DFT (PBE) gives ordered Sn0.4Ge0.6Se0.6Te0.4 (space group R3m, rhombohedral) (+2.4% uniaxial strain along [010]) a volume of 27.9 Å³/atom.
PET-MAD-S 1.6 (machine-learned potential) gives ordered Sn1.5Ge1.5N4 (space group Pm, monoclinic) (+2% biaxial strain in the (001) plane) a volume of 14.7 Å³/atom.
PET-OMAD-S (machine-learned potential) gives paraelectric LiNbO3 (space group R-3c) (at 16 GPa) a volume of 9.7 Å³/atom. When LiNbO3 (R-3c) at ambient pressure is measured, the volume is 10.29 Å³/atom (diffraction).
DFT (PBE) gives In2NSb (space group Cm) (-2.4% uniaxial strain along [100]) a volume of 24.7 Å³/atom.